DFT results

- monoclinic Ba3MoO6 in P2_1/c, no. 14: HSE06 calculated VBM–CBM gap 3.58 eV
- NaLaSe2 in R-3m: G0W0 with spin-orbit coupling calculated VBM–CBM gap 3.34 eV
- rhombohedral lanthanum tungsten nitride (LaWN3) in R3m, no. 160: HSE06 calculated VBM–CBM gap 1.39 eV; vs lab value: LaWN3 (R3c): band gap = 1.2 eV (powder)
- monoclinic GaCrO3 in C2/c, no. 15: r2SCAN+U calculated VBM–CBM gap 3.11 eV